DFT results

When tetragonal Pt$_2$VSi$_3$ (P$\bar{4}$m2, tetragonal) is calculated with optPBE-vdW, the density of states within about 0.4 eV of the Fermi level is 0.615 states/eV per atom, the spin polarisation near the Fermi level is 54.72 % and the largest spin moment on one atom is 0.769 μB.
When a (10$\bar{1}$0)-oriented film of GaSc$_3$ (thickness ≈ 11 Å) is calculated with r²SCAN, the density of states within about 0.2 eV of the Fermi level is 1.417 states/eV per atom.
We ran r²SCAN on the $\mathrm{Bi_{Si}}$ defect in monoclinic CZSiS (Cu$_2$ZnSiS$_4$) (Pc, monoclinic) (1 of 4 replaced) and found that its lattice constant a is 6.187 Å, its lattice constant b is 6.470 Å, its lattice constant c is 9.703 Å, its mean distance from the doped site to its 4 nearest neighbours is 2.604 Å and its change in volume per atom is 4.284 %.
When monoclinic Cu$_2$AgAu$_2$Pd$_2$ (C2/m, monoclinic) is calculated with PBEsol, the bulk modulus is 172 GPa.
When monoclinic Ga$_6$S$_6$Te$_2$Se (C2/m, monoclinic) is calculated with r²SCAN+D3(BJ) (remark: doubtful: it includes the strain energy of another functional's geometry), the formation energy is -0.56 eV per atom.
We ran r²SCAN on TiTaMoCo (F-43m) and found that its mean Fermi velocity is 3.091 10⁵ m/s.
When the $\mathrm{Sb_{Nb}}$ defect (site 2 of 2) in monoclinic Nb$_3$Ca$_2$O$_8$ (C2/m, monoclinic) (1 of 6 replaced) is calculated with PBEsol, the substitution energy is 3.77 eV.
When the $\mathrm{Al_{Ga}}^{×}$ defect (site 3 of 4) in monoclinic ordered In$_{0.375}$Ga$_{0.5}$Al$_{0.125}$Sb (Cm, monoclinic) (48-atom cell, chemical potentials of the pure elements) is calculated with r²SCAN, the formation energy is -0.10 eV.
When GeRhTe3 (R-3) is calculated with rVV10 (remark: doubtful: it relaxed to a cell whose proportions differ from the given one's by over 8%), the formation energy is -0.22 eV per atom.
We ran OFR2 on a tetragonal Ga$_2$Ni$_2$Sr(100) slab (P4/nmm, tetragonal) (6.3 Å thick film) and found that its work function is 3.48 eV.
We ran r²SCAN+SOC on tetragonal SnPt$_6$Mg (P4/mmm, tetragonal) and found that its density of states within about 0.4 eV of the Fermi level is 0.602 states/eV per atom.
When orthorhombic zinc metavanadate (ZnV$_2$O$_6$) (Amm2, orthorhombic) is calculated with HISS, the computed band gap is 4.10 eV. In experiments on ZnV2O6 (C2/m), the band gap is 2.09 eV (powder, diffuse reflectance).
We ran PBEsol on rhombohedral IrSr$_3$O$_6$ (R$\bar{3}$, rhombohedral) (remark: not the ground state; doubtful: two programs disagree under PBEsol) and found that its largest spin moment on one atom is 1.311 μB.
We ran r²SCAN on the $\mathrm{V_{Mo}}^{×}$ defect (14-fold site) in tetragonal Mo$_3$Si$_4$ (I4/mmm, tetragonal) (35-atom supercell) and found that its density of states within about 0.4 eV of the Fermi level is 0.271 states/eV per atom.
When a 2D form of monoclinic ordered W$_{0.5}$Mo$_{0.5}$S$_{1.5}$Se$_{0.5}$ (P2/m, monoclinic) (thickness of 2 layers) is calculated with HSE06+D3, the computed smallest direct gap is 2.072 eV and the hole mass (harmonic mean over directions) is 1.380 m_e.
We ran r²SCAN on the (11-20) surface of Zr2TaC2N (P3m1) (8.1 Å film) and found that its mean distance to the nearest neighbour is 2.160 Å, its distance between the film's outermost nuclei is 6.504 Å and its shortest distance between two atoms is 2.026 Å.